First-principles data

DFT-LDA predicts that Ga8As7P (P3m1, No. 156) has a computed E_gap of 0.57 eV. PBEsol0 gives indium gallium phosphide (In2Ga3P5) (R3m, No. 160) (at 6 GPa) a computed E_gap of 2.36 eV. As measured, Ga0.6In0.4P (alloy, F-43m) has a band gap of 1.85 eV (approximate, 30-35 nm film made by In ion implantation into GaP(111) and annealing). r2SCAN meta-GGA predicts that Pb5SiC2 (P3m1, No. 156) has a computed E_gap of 0.00 eV. r2SCAN meta-GGA predicts that zinc metasilicate (ZnSiO3) (Ibam, No. 72) (started as Ibam) has a computed E_gap of 4.04 eV. PBE0 gives hexagonal indium(III) nitride a computed E_gap of 1.12 eV. Experimentally, it has a band gap of 0.7 eV (photoluminescence). r2SCAN meta-GGA gives zirconium tin selenide (ZrSnSe4) (Cmmm, No. 65) (at 1.5 GPa) a computed E_gap of 0.00 eV. DFT (PBEsol) gives a two-dimensional crystal of HfSeTe (on the lattice of MoSeTe) a computed E_gap of 0.00 eV. HSEsol gives Ge2Sb4Se3Te5 (R3m, No. 160) (remark: doubtful: the step to a band edge, which was taken from another method's bands, may not hold here) a computed E_gap of 0.27 eV.